Simulation summary

[GGA-PBEsol] B2NP (R3m), (11-20) surface plane, 4.4 Å thick film: E_vac − E_F = 5.49 eV
[GGA-PBE] Ti4C3N (R-3m), (11-20) surface plane, 6.1 Å thick film: E_vac − E_F = 3.49 eV
[DFT-LDA] Ca3Ag3P2As (P-62m), (10-10) surface plane, 12.1 Å thick film (remark: doubtful): E_vac − E_F = 2.66 eV
[optB88-vdW] ordered Ta0.75Nb0.25S2 (P-3m1), two-dimensional (2D) nanosheet, number of layers: 2: E_vac − E_F = 5.46 eV
[r2SCAN meta-GGA] ordered NiGe0.5Si0.5 (P2_1/m), (010) surface plane, 5.1 Å thick film: E_vac − E_F = 4.67 eV
[DFT-LDA] CuS (Cmcm), (001) surface plane, 13.2 Å thick film: E_vac − E_F = 4.00 eV
[RPBE] AuZn (P6_3/mmc), (10-10) surface plane, 3.4 Å thick film: E_vac − E_F = 4.01 eV
[r2SCAN meta-GGA] MoSiC2 (P3m1), (11-20) surface, 6.2 Å film: E_vac − E_F = 4.60 eV
[GGA-PBEsol] CeB6 (Pm-3m), (111) surface plane, 7.1 Å thick film: E_vac − E_F = 4.25 eV; vs observed: work function 3.44 eV (single crystal, (111) face, 300 K, field-emission retarding potential)
[DFT-LDA] W2Mo (Cmme), (110) surface plane, 3.8 Å thick film: E_vac − E_F = 4.49 eV
[PBE+D3(BJ)] TiSn2Se6 (C2/m), two-dimensional (2D) nanosheet, 1 monolayer: E_vac − E_F = 5.61 eV
[GGA-PBE] MoRu2Al (Fm-3m), (110) surface plane, 4.3 Å thick film: E_vac − E_F = 4.78 eV
[GGA-PBEsol] MoGe2 (Pnma), (001) surface, 12.8 Å film: E_vac − E_F = 4.02 eV
[SCAN] HgSb4 (P2_1/c), (001) surface plane, 19.1 Å thick film (remark: doubtful): E_vac − E_F = 4.59 eV
[GGA-PBEsol] CoNiSi4 (R-3m), (11-20) surface plane, 3.8 Å thick film: E_vac − E_F = 4.74 eV
[GGA-PBE] RuRh (R-3m), (11-20) surface plane, 4.0 Å thick film: E_vac − E_F = 4.31 eV
[GGA-PBE] θ-TaN (P-6m2), (11-20) surface plane, 4.4 Å thick film: E_vac − E_F = 4.17 eV; vs observed: TaN (phase not stated): work function 4.3 eV (film, approximate, gate metal)
[r2SCAN+SOC] WMoGe2Si2 (Amm2), (010) surface, 9.3 Å film: E_vac − E_F = 4.33 eV
[GGA-PBE] Mn3Sn (P63/mmc), (0001) surface, 4.2 Å film: E_vac − E_F = 4.10 eV
[GGA-PBE] ordered Hf0.5Ti0.5Si2 (F222), (110) surface plane, 8.4 Å thick film: E_vac − E_F = 4.11 eV
[GGA-PBEsol] CoFe (Pm-3m), (110) surface, 11.9 Å film: E_vac − E_F = 4.96 eV
[GGA-PBE] TiIrSi2, slab model of the (100) surface, ~8 Å thick, indexed on the ordered crystal's axes, outermost Ir replaced by Ru: E_vac − E_F = 4.68 eV
[r2SCAN meta-GGA] FeCoSi4 (R-3m), (11-20) surface plane, 7.6 Å thick film (remark: doubtful): E_vac − E_F = 4.89 eV
[DFT-LDA] NbB, slab model of the (001) surface, about 8 Å thick, with vanadium in place of the outermost niobium: E_vac − E_F = 4.25 eV